Computed values

PET-OMat-S (machine-learned potential) predicts that Mg2VO3 [C2/m] (remark: doubtful: the cell is unstable against strain in DFT) has a Voigt–Reuss–Hill shear modulus of 99.16 GPa, an E_Hill of 243.1 GPa, a VRH Poisson's ratio of 0.226, a longitudinal acoustic velocity (polycrystalline average) of 8.322 km s⁻¹, an aggregate shear-wave velocity V_S of 4.953 km s⁻¹ and an elastic-constant Debye temperature T_D of 755.2 K.
DFT (r2SCAN) predicts that MgZn3S4 [P-43m] has an enthalpy of formation of -1.2 eV per atom.
r2SCAN-L predicts that WCu3 [Fm-3m] (-2.4% biaxial strain in the (001) plane) (remark: doubtful: the average over energy may be far from the value at the Fermi level itself, and can even change the other way) has an electronic DOS in a window of about ±0.2 eV centered on the Fermi energy of 0.590 states/eV per atom.
DFT (r2SCAN) gives Ta3Si [I-4] a volume of 17 Å3/atom.
DFT (r2SCAN) gives TiSiGe [Fdd2] (+2% uniaxial strain along [100]) a d_max from Si to its first coordination shell of 2.880 Å and a mean ε_trans of -0.256 %.
DFT (r2SCAN) gives La2AgSi [Fm-3m] an enthalpy of formation of -0.5 eV per atom.
HSEsol gives YCr2AlO6 [R3] an incompressibility of 220 GPa.
PET-OMAD-S (machine-learned potential) gives TlInSe [C2/m] a volume of 29 Å3/atom.
r2SCANh predicts that ordered In0.5Al0.5P0.25Sb0.75 [P-4m2] has a calculated minimum direct band gap of 1.266 eV.
SevenNet-0 (machine-learned potential) gives BaCu2Ga5 [Immm] an incompressibility of 60 GPa.
r2SCAN+D3(BJ) gives ordered CrS1.5Se0.5 [P3m1] (-0.5% biaxial strain in the (0001) plane) a volume of 17 Å3/atom.
hybrid DFT (HSE06) gives paratellurite (TeO2) (+2% biaxial strain in the (001) plane) a volume of 16 Å3/atom. Measurements on unstrained TeO2 (P41212) find a volume of 14.70 Å³/atom (diffraction).